Computed values

TiSnSe₄ in No. 31, 2D slab, 1 monolayer | optB88-vdW | vacuum work function: 5.97 eV
TaAl₃ in No. 221 | PBE | a-axis length: 3.999 angstrom
Hf3Ti2N5 in R-3m, Sn substituting for Ti, 16.7% Sn | PBEsol | density of states N(E) averaged over approximately E_F ± 0.4 eV: 0.352 states/eV per atom
YNbO₄ in No. 13, (001) facet, 5.3 Å thick layer | PBE0@PBE | calculated band gap: 6.82 eV; vs experimental value: bulk YNbO4 (C2/c): band gap = 4.1 eV (powder, absorption edge and luminescence excitation)
NaAlGe in No. 129, (100) facet, 10.5 Å thick layer | r2SCAN | vacuum work function: 3.55 eV
Co₂NiGe in No. 225, (110) facet, 5.9 Å thick layer | PBEsol | net magnetization: 0.63 μ_B/atom
face-centered cubic Pt, (001) facet, 21.8 Å thick layer | PBEsol | calculated band gap: 0.00 eV; vs experimental value: bulk Pt (Fm-3m): band gap = 0 eV (a metal, no gap)
bcc Fe in No. 229, (001) facet, 4.2 Å thick layer | PBEsol | net magnetization: 2.75 μ_B/atom
Zr₂PtNiSn₂ in No. 160 | PBE | volume: 20.7 A^3/atom
GeSi8C3 in P3m1, neutral Si vacancy (site 6 of 8), 36-atom cell | MS2 | density of states N(E) averaged over approximately E_F ± 0.4 eV: 0.156 states/eV per atom
Ga2TeSe, sheet | PBEsol (remark: doubtful) | electron affinity (EA): 3.83 eV
BeSiP₂ in No. 160, neutral missing beryllium atom (VBe), 52-atom host supercell | mBJ | largest on-site spin moment: 0.000 Bohr magnetons
PtCu₄ in No. 166, neutral missing platinum atom (VPt), 35-atom host supercell | WC | density of states N(E) averaged over approximately E_F ± 0.4 eV: 0.347 states/eV per atom
Pb, film, in (0001) orientation,, thickness ≈ 15 Å, Sn substituted for the outermost Pb | PBEsol | vacuum work function: 4.04 eV
Mo₃ReS₈ in No. 25, neutral missing molybdenum atom (VMo) (site 2 of 3), 24-atom host supercell | r²SCAN+D3(BJ)-ATM | density of states N(E) averaged over approximately E_F ± 0.4 eV: 0.346 states/eV per atom
SrAg2Ge2 in I4/mmm, neutral Ag-on-Sr antisite, 25-atom cell, from the pure elements | r2SCAN | defect formation energy: 3.74 eV
Hf₂CSn MAX phase | r2SCAN | a-axis length: 3.332 angstrom | cell parameter along the c axis: 14.38 angstrom; vs experimental value: a = 3.32, c = 14.388 Å
HfZr2N3 in P-3m1, (10-10) surface, 11.1 Å film | PBEsol | nearest-neighbor distance averaged over all atoms: 2.164 angstrom | film thickness measured between the outermost atomic centers: 9.809 angstrom | closest atom–atom distance: 2.017 angstrom
rutile TiO2 in P42/mnm, (100) surface, 13.9 Å film | HSE06 | VBM depth below vacuum: 8.61 eV; vs experimental value: TiO2 (P42/mnm): ionisation energy = 7.57 eV (single crystal, (001) face, UPS work function plus XPS valence-band edge)
ordered GaP₀.₈Sb₀.₁As₀.₁ in No. 6 | PBE (remark: doubtful: the gap is so narrow that the bands may be inverted) | hole effective mass m_h* harmonically averaged over directions: 0.167 m_e
HgZnTe2 in P-4m2 | PBE (remark: doubtful: the gap is so narrow that the bands may be crossed or inverted) | calculated band gap: 0.04 eV
Cd₄HfSnO₈ in No. 10 | PBE | m_e*: 0.17 m_e
MoNiP in No. 189, phosphorus-site arsenic (AsP) (3-fold site), on 1 of 9 sublattice sites | PBE | density of states N(E) averaged over approximately E_F ± 0.4 eV: 0.692 states/eV per atom
WRuN in No. 129, (100) facet, 4.2 Å thick layer | r2SCAN | vacuum work function: 4.67 eV
NiAs-type NiTe in No. 194, (112̄0) facet, 9.9 Å thick layer | PBE (remark: doubtful: it includes the strain energy of another functional's geometry) | surface formation energy: 0.51 J m⁻²
Li₄NiPdAs₄ in No. 12, (100) facet, 12.6 Å thick layer | PW91 | density of states N(E) averaged over approximately E_F ± 0.2 eV: 0.206 states/eV per atom
SnCN₂H₅I₂Br in No. 6 | HSE06@PBE | calculated band gap: 0.92 eV
alpha-CuInSe₂, (110) facet, 6.2 Å thick layer | PBEsol | electron affinity (EA): 4.43 eV; vs experimental value: CuInSe2 (chalcopyrite, I-42d): electron affinity = 4.6 eV (300 K)
InN in No. 216, (110) facet, 10.6 Å thick layer | LDA | electron affinity (EA): 4.98 eV; vs experimental value: InN (P63mc): electron affinity = 5.8 eV
Si₂GeN₄ in No. 1, neutral missing silicon atom (VSi) (site 8 of 8), 28-atom host supercell | PBEsol | net magnetic moment of the simulation cell (spin only): 4 Bohr magnetons | largest on-site spin moment: 0.597 Bohr magnetons
BiSbTe₃, 2D slab | revPBE | calculated largest gap near E_F: 0.815 eV | calculated energy gap between occupied and unoccupied states: 0.815 eV
HfTiN in Pmn21, (100) surface, 7.9 Å film | PW91 | surface formation energy: 2.50 J m⁻²